[GFN1-xTB (tight binding)] zirconium vanadium nitride ZrV4N5 in Immm, +1.2% [100] uniaxial strain: volume = 9 Å³ per atom
[PBE+rVV10L] CoSe (cobalt(II) selenide) in P6_3/mmc, +0.5% [0001] uniaxial strain (remark: doubtful): average vF = 3.164 10⁵ m/s
[MACE-MPA-0 (machine-learned potential)] Ca6AuSiN2 in Fm-3m: ΔHf = -0.7 eV atom⁻¹
[GGA-PBE] ZrPtS2Se2, two-dimensional structure, in-plane uniaxial ε = +1.5%, ⊥ shortest lattice translation: me* = 0.43 m_e
[GGA-PBE] Mn2As (dimanganese arsenide) in P4/nmm, ferromagnetically ordered: calculated energy gap = 0.0 eV
[GGA-PBEsol] NbZrGe2O8 in P-4m2, at 6 GPa (remark: doubtful): D(E) averaged from about 0.4 eV below to about 0.4 eV above EF = 0.177 states/eV per atom
[PBE+D3(BJ)] ordered Ta0.75Nb0.25S1.75Se0.25 in P3m1, -1.5% biaxial strain parallel to (0001): volume = 18 Å³ per atom
[PBE0] In2O3 in Pbca: calculated Eg^dir = 3.355 eV [experimental value: In2O3 (cubic, Ia-3): band gap = 2.8 eV (direct)]
[r2SCAN+D3(BJ)] α-quartz GeO2 in P3221, +2.4% biaxial strain in the (0001) plane: calculated Eg^dir = 3.879 eV [experimental value: unstrained GeO2 (hexagonal, quartz type, P3121): band gap = 6.6 eV]
[GGA-PBE] lead phosphide Pb4P in I4/mmm: D(E) averaged from about 0.2 eV below to about 0.2 eV above EF = 0.439 states/eV per atom
[GGA-PBE] dhcp Al in P63/mmc: volume = 17 Å³ per atom [experimental value: Al (Fm-3m): volume = 16.41 Å³/atom (diffraction)]
[GGA-PBE] Li2MgPbGe2 in R3m: calculated energy gap = 0.0 eV
[HSE] Y2MoN2O2 in P-6m2, at 2.5 GPa: maximum atom-resolved spin moment = 0.826 μ_B
[GGA-PBEsol] Sr2ScMnO5F in Pmmm (remark: not the ground state): ΔHf = -2.9 eV atom⁻¹
[optB88-vdW] SnPtS4 in P2/m: calculated energy gap = 0.7 eV
[GGA-PBEsol] CoFe4 in Fmmm (remark: doubtful): D(E) averaged from about 0.2 eV below to about 0.2 eV above EF = 1.002 states/eV per atom